InGaSb$_{2}$ (#156), shear strain of +1.5% between the [11-20] and [1-100] directions; GGA-PBEsol; calculated VBM–CBM gap 0.00 eV [experiment: unstrained Ga0.5In0.5Sb (alloy, F-43m): band gap 0.43 eV]
Pt$_{2}$NiCuAl$_{5}$ (#156), +1.5% uniaxial strain parallel to [0001]; GGA-PBEsol; cell volume per atom 16.2 Å³/atom
SnGe (#119), uniaxial strain ∥ [110]: +2%, transverse dimensions constant; DFT-LDA; calculated VBM–CBM gap 0.00 eV
Ca$_{2}$TiZrO$_{6}$ (#123); r2SCAN meta-GGA; ΔH$_{f}$ -3.37 eV/atom
KTlI2 (P-3m1); GGA-PBE; bulk modulus K 12 GPa
Pd2Mg3 (P-3m1); PET-MAD-S 1.6 (machine-learned potential); G$_{VRH}$ 28.69 GPa; Hill-averaged Young's modulus 75.65 GPa; C$_{11}$ 103.5 GPa; C$_{12}$ 55.19 GPa; C$_{13}$ 46.30 GPa; C$_{33}$ 123.5 GPa
Ga$_{3}$AlAs$_{4}$ (#25), (100) biaxial strain, ε$_{∥}$ = +2%, ε$_{⊥}$ = 0; GFN1-xTB (tight binding) (remark: without LO-TO splitting); maximum zone-center phonon frequency (no LO-TO splitting) 306 cm-1
RbO (#71); SevenNet-l3i5 (machine-learned potential); lowest zone-center optical phonon frequency (negative if imaginary) 81.26 cm-1
GaSbSe2Te (R3m); vdW-DF-cx; calculated VBM–CBM gap 0.00 eV
SrIn$_{2}$ (#191); PET-MAD-S 1.6 (machine-learned potential); ΔH$_{f}$ -0.57 eV/atom
Al$_{3}$As$_{2}$Sb (#156); DFT-LDA; ΔH$_{f}$ -0.36 eV/atom
Ti2NbN3 (Immm); LAK; density of states within about 0.2 eV of the Fermi energy 0.390 states/eV per atom
WNbAlN$_{3}$ (#174); PET-OMAD-S (machine-learned potential); cell volume per atom 10.6 Å³/atom
2H-SiC, +3% (0001) biaxial strain; GGA-PBE; cell length a 3.183 Å; c lattice constant 5.046 Å; D$_{calc}$ 3.007 g/cm^3; mean nearest-neighbour (NN) spacing 1.912 Å; d$_{min}$(Si–first shell) 1.912 Å; maximum first-shell Si–neighbour separation r$_{max}$ 1.937 Å [experiment: unstrained SiC (2H wurtzite, P63mc): density 3.2 g/cm³ (single crystal, X-ray density, X-ray diffraction); unstrained SiC (α, wurtzite, P63mc): a = 3.081, c = 5.039 Å]
Sn$_{4}$S$_{5}$Se$_{3}$ (#156); r2SCAN meta-GGA; calculated minimum direct energy gap 1.250 eV [experiment: SnS1.25Se0.75 (alloy, P-3m1): optical gap 1.71 eV (300 K, piezoreflectance)]
Ti$_{2}$Ta$_{3}$C$_{3}$Sn$_{2}$ (#156); GGA-PBEsol; cell volume per atom 17.3 Å³/atom
KBiCl$_{4}$, atomically thin sheet; HSE06@PBE; calculated VBM–CBM gap 3.65 eV
M-YNbO$_{4}$, -0.8% uniaxial strain parallel to [100]; GGA-PBEsol; ΔE vs. the undeformed cell 0.415 meV atom⁻¹; uniaxial stress (tension positive) -1.308 GPa
Ga4As3 (R-3m); GGA-PBEsol; D$_{calc}$ 6.329 g/cm^3; mean nearest-neighbour (NN) spacing 2.606 Å; cell length a 3.792 Å; c lattice constant 31.83 Å; average first-shell bond length around the Ga site 2.641 Å
In$_{4}$Ga$_{2}$P$_{3}$Sb$_{3}$ (#8), -0.8% (001) biaxial strain; DFT-LDA; cell volume per atom 26.9 Å³/atom
In5ScN6 (R3), on the lattice of In5AlN6; r2SCAN meta-GGA; harmonic mean of the directional hole effective masses 0.427 m_0
cuprite (Cu$_{2}$O); GGA-PBE (remark: without LO-TO splitting); maximum zone-center phonon frequency (no LO-TO splitting) 610 cm-1 [experiment: highest zone-centre phonon 79 meV (Γ4- (Γ15-) mode)]
Pt$_{2}$Pd$_{2}$SiGe$_{3}$ (#6); r2SCAN meta-GGA (remark: doubtful: it includes the strain energy of another functional's geometry); ΔH$_{f}$ -0.50 eV/atom
Ge$_{2}$InGaTe$_{5}$ (#156), under 1 GPa; r2SCAN meta-GGA; calculated VBM–CBM gap 0.00 eV
DyNi9Si2 (#141); GGA-PBE; ΔH$_{f}$ -0.49 eV/atom
WO$_{3}$ (#221), +1.6% (110) biaxial strain; WC; cell volume per atom 14.1 Å³/atom [experiment: unstrained WO3 (P21/c): volume 13.22 Å³/atom (diffraction)]
GeBi$_{2}$Sb$_{2}$Se$_{7}$ (#156), +0.5% (0001) biaxial strain; DFT-LDA; cell volume per atom 25.6 Å³/atom
CaTiMn$_{4}$Si$_{4}$ (#12); GGA-PBEsol; ΔH$_{f}$ -0.44 eV/atom
MgMn4O8 (R-3m), spins alternating (11-20) planes; GGA-PBEsol; calculated VBM–CBM gap 0.00 eV
In$_{2}$PSb (#156); DFT-LDA (remark: doubtful: it includes the strain energy of another functional's geometry); ΔH$_{f}$ -0.09 eV/atom
Ba$_{2}$ZrTiO$_{6}$ (#99), at the lattice parameters of Pb$_{2}$ZrTiO$_{6}$; B3LYP; calculated minimum direct energy gap 4.332 eV
BaZrO2Se (P4/mmm), at 2.5 GPa; HSE06@PBE; calculated minimum direct energy gap 3.272 eV